Quantum ESPRESSO (PBE) run on 20 µm of 3C-GaP, doped to 5e15 cm⁻³ (remark: an upper limit) finished: log10 of the tunneling current density at breakdown = -20 A/cm²
r2SCAN run on orthorhombic NaLiB4O7 in Fdd2 finished: volumetric mass density = 2.57 g cm⁻³, formation energy ΔEcp relative to the most competing phases = -10 meV atom⁻¹, cohesive energy of the solid = 6.21 eV atom⁻¹ [experiment: density 2.563 g/cm³ (calculated from X-ray cell, X-ray diffraction)]
VASP (RPBE) run on +0.5% strained Ir3Re/Os(0001) surface at 100 Pa and 25 °C finished: E_exch with layer 2 (minimum) = -0.39 eV, O + H reaction barrier = 1.23 eV, OH + H activation energy (Ea) = 1.08 eV, common logarithm of the cleaning duration in seconds = 7.06
r2SCAN run on TmAgS2 in I41md finished: formation energy from the elements = -1.55 eV atom⁻¹
VASP (PBEsol with hybrid band edges) run on GaN–AlN alloy (22% AlN) doped with Mg to 10^15.5 cm⁻³ and grown at 880 °C at anion share 1 finished: acceptor energy level = 0.681 eV
r2SCAN run on ZrSn2O6 in Pnnm finished: formation energy from the elements = -2.47 eV atom⁻¹
PBE run on tetragonal intermetallic Ca5Au3 in I4/mcm finished: formation energy from the elements = -0.69 eV atom⁻¹
r2SCAN run on orthorhombic potassium indium oxide (K5InO4) in Pmmn finished: cell volume per atom = 21.0 Å3/atom
r2SCAN run on orthorhombic strontium aluminum sulfide (SrAl2S4) in Cccm finished: calculated E_gap = 4.36 eV
r2SCAN run on triclinic Be3HCO3(OH) in P1 finished: magnetization M = 0.00 μB per atom
r²SCAN+rVV10 run on orthorhombic intermetallic Ca2ZnBi2 in Cmc21 finished: cell volume per atom = 29.1 Å3/atom
PBEsol run on GaInAs2 on Ga3InAs4 (ε = +0.8%) with cation-first stacking finished: unsigned barrier strain = 1.03 %
a calculation of Eu²⁺'s light (r²SCAN+U ΔSCF and a learned potential's force constants) run on cubic K4Ca(CN2)3 in Im-3m finished: emission linewidth of Eu²⁺ at room temperature = 229 meV
r2SCAN run on tetragonal lanthanum technetium silicide (LaTcSi) in P4/nmm finished: cell volume per atom = 21.9 Å3/atom
r2SCAN run on Y3Cu4Ge4 in Immm finished: cell volume per atom = 17.5 Å3/atom
r2SCAN run on orthorhombic intermetallic SrNiGa2 in Cmcm finished: cell volume per atom = 20.1 Å3/atom
LDA run on tetragonal platinum silicide (Pt5Si2) in I4/mcm, compare: mixture finished: DFT-LDA atomic volume = 14.30 Å3/atom, energy of formation ΔEf (DFT-LDA) = -0.615 eV atom⁻¹
PBE run on tetragonal intermetallic ThBi2 in P4/nmm finished: formation energy from the elements = -0.54 eV atom⁻¹
HSE06 run on orthorhombic zinc beryllium selenide (ZnBeSe2) in Pna21 finished: calculated E_gap = 3.70 eV
r2SCAN run on orthorhombic molybdenum rhenium silicide (Mo2ReSi6) in Immm finished: cell volume per atom = 13.2 Å3/atom
r²SCAN+rVV10 run on KH3F4 in R-3c, (01-12) surface finished: surface formation energy = 0.29 J/m2
HSE06 configuration-coordinate curves, with band edges from PBE+U shifted to HSE06 run on Sr in 5 nm of Ga19In17N36 finished: capture barrier for electrons = 0.0780 eV
r²SCAN+rVV10 run on BaPtSbH in P3m1, (10-11) surface finished: surface formation energy = 0.72 J/m2
r2SCAN run on tetragonal strontium europium fluoride (SrEuF4) in P4/mmm (remark: the magnetic order is undecided) finished: magnetization M = 1.17 μB per atom